linnaeite (Co3S4), Al dopant on a Co site (4-fold site), 8.33% Al doping by r2SCAN+rVV10 → average DOS within approximately ±0.4 eV of the Fermi level 0.562 states/eV per atom
Ta2Nb4AsP5 (Cm), neutral Nb vacancy (site 2 of 4), 36-atom cell by DFT (r2SCAN) → calculated highest occupied to lowest unoccupied eigenvalue gap 0.000 eV
intermetallic LiAuCuIn (No. 216), (110) face, 4.4 Å thick layer by DFT-PBEsol → vacuum work function 3.79 eV
intermetallic NbRu2Al (No. 225) by DFT (r2SCAN) → volume per atom 14.6 Å^3/atom [measured: volume 14.43 Å³/atom (diffraction)]
MgScAlO4 (magnesium scandium aluminum oxide) (No. 160), Ti dopant on an Al site, biaxially strained by +0.5% in the ordered crystal's own (0001) plane, 1 out of 4 by DFT-PBE (remark: doubtful) → total magnetization of the cell 0.999 μB
HfZrTiN3 (hafnium zirconium titanium nitride) (No. 44), (010) face, 4.5 Å thick layer by DFT-PBEsol → vacuum work function 2.81 eV
Al2 B1 In1 P1 Sb3 (No. 38) by DFT-PBEsol → density ρ 4.808 g/cm^3, mean nearest-neighbour distance 2.348 Å, lattice parameter a 8.344 Å, b-axis length 8.161 Å, length of lattice vector c 11.68 Å, nearest-neighbor distance averaged over Sb atoms 2.393 Å
HfMoSi (Pnma), (100) surface, 10.4 Å film by DFT-PBEsol → surface formation energy 3.19 J/m2
Cd4 O2 S2 Sb1 Y1 (No. 123) by DFT-PBE → volume per atom 21.8 Å^3/atom
intermetallic LiPd (No. 187), neutral Pd vacancy, 36 atoms per supercell by vdW-DF-C09 → average DOS within approximately ±0.4 eV of the Fermi level 0.312 states/eV per atom
intermetallic Ir3Al (No. 221), neutral Al antisite on the Ir site, iridium-rich, 32 atoms/cell by DFT (LDA) (remark: doubtful: it includes the strain energy of another functional's geometry) → defect formation energy 0.32 eV
MgGeP2 (Pna21), (010) surface, 8.2 Å film by hybrid DFT (HSE06) → calculated bandgap 2.15 eV [measured: bulk MgGeP2 (sphalerite, F-43m): band gap 2.0 eV]